Computed values

Within LDA, Fe3AlB4 (Pmmm) is found to have a density of states within about 0.2 eV of the Fermi energy of 0.647 states/eV per atom, a spin polarisation in the vicinity of the Fermi level of -34.11 % and a largest on-site spin moment of 0.980 μ_B. monoclinic Li4NiBiO6 (C2/c, No. 15) was studied in PBE+U, where its largest on-site spin moment equals 1.200 μ_B. Within BEEF-vdW, tetragonal ordered Pt2CdIn0.5Ga0.5 (P4/mmm, No. 123) is found to have a formation energy from the elements of -0.40 eV atom⁻¹. Within PBEsol, Ti5Ge2Si3 (P2/m) (at 3 GPa) (remark: doubtful) is found to have a density of states within about 0.2 eV of the Fermi energy of 0.542 states/eV per atom. Within PET-OMat-S (machine-learned potential), rhombohedral ordered Sn0.5Ge0.5N (R-3m, No. 166) is found to have a volume of 14.1 A^3/atom. tetragonal cerium disilicide (I41/amd, No. 141) was studied in LDA, where its calculated bandgap equals 0.00 eV. In the lab, CeSi2 (I41/amd) shows a band gap of 0 eV (a metal, no gap). Within r2SCAN+D3(BJ), monoclinic Si2HCl5 (P21/c, No. 14) is found to have a calculated lowest direct bandgap of 5.294 eV. hexagonal Mo2Cu3Ni3 (P-6m2, No. 187) was studied in r2SCAN, where its density of states within about 0.2 eV of the Fermi energy equals 1.238 states/eV per atom. Within EAM (force field), monoclinic Pt3AgCu4 (P2/m, No. 10) is found to have a volume of 13.1 A^3/atom. Within BEEF-vdW, Ni5Sn (C2/m) (spins alternating (010) planes) (remark: doubtful: it includes the strain energy of another functional's geometry) is found to have a relative energy E_rel (FM-initialized state taken as zero) of 3.98 meV per Ni atom. Within SevenNet-l3i5 (machine-learned potential), tetragonal YAlO2S (P4mm, No. 99) ((001)-plane biaxial strain: -3.6%, cell clamped out of plane) is found to have a strain energy of 42.64 meV/atom and a mean biaxial stress (tension positive) of -13.78 GPa. Within LDA, rhombohedral Bi2RuAlO6 (R-3, No. 148) is found to have a total magnetic moment per atom of 0.10 Bohr magnetons per atom. NdMgPO (R-3m) (-0.8% biaxial strain in the (11-20) plane) was studied in PBEsol, where its total magnetic moment per atom equals 0.75 Bohr magnetons per atom. orthorhombic MgCd2SnSe4 (Imm2, No. 44) was studied in r2SCAN+rVV10, where its volume equals 28.0 A^3/atom. hexagonal VPdS2 (P-6m2, No. 187) was studied in MACE-MPA-0 (machine-learned potential), where its arithmetic mean of the Voigt and Reuss shear moduli equals 27.27 GPa, its VRH-averaged elastic modulus E equals 74.45 GPa, its elastic stiffness c11 equals 108.2 GPa, its elastic stiffness c12 equals 50.68 GPa, its elastic stiffness c13 equals 65.09 GPa and its elastic stiffness c33 equals 367.5 GPa. orthorhombic Na2MnS2 (Ibam, No. 72) (constrained to the Na2CoS2 lattice) was studied in rMS-RPBEl, where its largest on-site spin moment equals 4.207 μ_B. Within HSE06, monoclinic La2Sc4As2S (Cm, No. 8) ((001)-plane biaxial strain: -2.4%, cell clamped out of plane) is found to have a density of states within about 0.2 eV of the Fermi energy of 0.571 states/eV per atom, a strain energy of 13.32 meV/atom and a mean biaxial stress (tension positive) of -3.864 GPa. monoclinic Rb4CuAgP2 (C2/m, No. 12) (C2/m ordering, 33% unlike pairs) was studied in LDA (remark: doubtful: it includes the strain energy of another functional's geometry), where its total energy with respect to the C2/m configuration with 100% unlike-atom pairs equals 1.770 meV/atom. Within r2SCAN, tetragonal LaPdMnGe2 (I-4m2, No. 119) (magnetic configuration: parallel) is found to have a volume of 19.5 A^3/atom. Within G0W0+BSE, 8H-carborundum is found to have a median of the optical transition energies of 7.444 eV. Within PBEsol+DMFT, rhombohedral CoAuSn6 (R-3, No. 148) is found to have a maximum long-time d-shell magnetic moment in the paramagnetic phase of 0.141 μ_B, a highest instantaneous on-site magnetic moment of the d electrons of 1.317 μ_B and a quasiparticle mass renormalisation of 1.116. Within RPA@r2SCAN, HfZrSeS5 (Pm) is found to have a formation energy from the elements of -1.44 eV atom⁻¹. Within r2SCAN+rVV10, trigonal TiNb3S8 (P-3m1, No. 164) is found to have a reflectance at 589 nm of 37.84 %, an index of refraction at 589 nm of 2.140, an extinction coefficient at 589 nm of 1.978, an index of refraction at 193 nm of 1.652 and an extinction coefficient at 193 nm of 2.145. cubic Lu3PbC (Pm-3m, No. 221) was studied in PET-OMat-S (machine-learned potential), where its polycrystalline P-wave velocity equals 3.890 km s⁻¹, its aggregate shear-wave velocity VS equals 2.381 km s⁻¹ and its elastic-constant Debye temperature TD equals 279.8 K. monoclinic ordered CsCuCdSe1.5S0.5 (Cm, No. 8) (+1.5% axial strain in the [100] direction) was studied in PBEsol, where its electron effective mass m* equals 0.28 m_e. BaIn2O4 (P21/m) (-0.8% biaxial strain in the (100) plane) was studied in SevenNet-0 (machine-learned potential), where its strain energy equals 1.173 meV/atom and its mean biaxial stress (tension positive) equals -1.453 GPa. monoclinic Ir5Fe (Pm, No. 6) (pressure: 4 GPa) was studied in PBEsol+DMFT, where its calculated bandgap equals 0.00 eV. cubic AuCu (Pm-3m, No. 221) was studied in PBEsol, where its density of states within about 0.2 eV of the Fermi energy equals 0.300 states/eV per atom and its mean Fermi speed equals 10.91 10⁵ m/s. trigonal ordered Ga0.625Al0.375Te0.125Se0.875 (P3m1, No. 156) (under biaxial strain of -0.75% in the (0001) plane) was studied in HSE06+D3, where its volume equals 25.6 A^3/atom. Within PBEsol+DMFT, InVO4 (Cmcm) (+1% biaxial strain in the (001) plane) is found to have a maximum long-time d-shell magnetic moment in the paramagnetic phase of 0.044 μ_B and a highest instantaneous on-site magnetic moment of the d electrons of 1.476 μ_B. tetragonal SrPdSb3 (I4mm, No. 107) was studied in PBEsol, where its formation energy from the elements equals -0.52 eV atom⁻¹. Within HSE06, orthorhombic Ni3Ag3Ga2 (Pmmm, No. 47) is found to have an elastic-constant Debye temperature TD of 323.1 K.